Ba2ZrSnO6 in P4/mmm, +1.5% uniaxial strain along [001] by GGA-PBEsol → average volume per atom 14.5 A^3/atom
tetragonal MnMgO2 in No. 123 by MACE-MPA-0 (machine-learned potential) (remark: not the ground state) → average volume per atom 11.4 A^3/atom
Al2TaNbO8 in Cm by GGA-PBE → average volume per atom 12.1 A^3/atom
orthorhombic PdAuSi2 in No. 63 by optB88-vdW → average volume per atom 16.7 A^3/atom
CuAu-ordered In0.5Ga0.5Sb by rev-vdW-DF2 → average volume per atom 33.3 A^3/atom
rhombohedral Al2Ni5Pt in No. 166, at a pressure of 2 GPa by EAM (force field) → average volume per atom 12.2 A^3/atom
tetragonal W2NbGe3Si3 in No. 107 by GGA-PBEsol → average volume per atom 14.5 A^3/atom
orthorhombic Sn3Cu12Sb in No. 25 by PET-OMat-S (machine-learned potential) → average volume per atom 14.6 A^3/atom
trigonal GaY3N4 in No. 156 by GGA-PBE → average volume per atom 16.6 A^3/atom
hexagonal GeSe2 in No. 194 by rev-vdW-DF2 → average volume per atom 22.0 A^3/atom
monoclinic Al5GaP6 in No. 8, -1.6% [010] uniaxial strain by GGA-PBEsol → average volume per atom 20.3 A^3/atom
cubic Sc3BSn in No. 221, -2% [111] uniaxial strain by GGA-PBE → average volume per atom 20.0 A^3/atom [experimental value: unstrained Sc3BSn (Pm-3m): volume 19.10 Å³/atom (diffraction)]
orthorhombic GaLiSTe in No. 39 by PET-OMat-S (machine-learned potential) → average volume per atom 25.5 A^3/atom
orthorhombic Ni3CoSi8 in No. 65 by GGA-PBE → average volume per atom 13.3 A^3/atom
cubic perovskite CsCdF3 in Pm-3m, -2% biaxial strain in the (001) plane by GGA-PBEsol → average volume per atom 17.4 A^3/atom
tetragonal ordered GaTe0.5S0.5 in No. 123, at a pressure of 1 GPa by PET-OMat-S (machine-learned potential) → average volume per atom 22.1 A^3/atom